{"compound": "Rh₄Ce₃", "space_group": "R-3", "method": "DFT-r2SCAN", "atomic volume [A^3/atom]": 19.7}
{"compound": "Pt₇CoN₁₆", "space_group": "R-3", "method": "r2SCANh", "atomic volume [A^3/atom]": 9.1}
{"compound": "Ga₂Cu₂Pa", "space_group": "I4/mmm", "method": "DFT-r2SCAN", "atomic volume [A^3/atom]": 16.6}
{"compound": "stephanite (Ag₅SbS₄)", "method": "DFT-r2SCAN", "atomic volume [A^3/atom]": 21.2, "lab value": "volume = 20.87 Å³/atom (diffraction)"}
{"compound": "huanghoite (BaCeC₂O₆F)", "method": "r2SCAN+rVV10", "atomic volume [A^3/atom]": 12.7, "lab value": "volume = 12.98 Å³/atom (diffraction)"}
{"compound": "CoTa₄Ge", "space_group": "I422", "system": "no spin", "method": "DFT-r2SCAN", "atomic volume [A^3/atom]": 16.0}
{"compound": "Co₃Fe₁₃", "space_group": "Pm-3m", "method": "DFT-r2SCAN", "atomic volume [A^3/atom]": 11.5}
{"compound": "GaAlN2", "space_group": "P3m1", "method": "DFT-r2SCAN", "atomic volume [A^3/atom]": 10.9}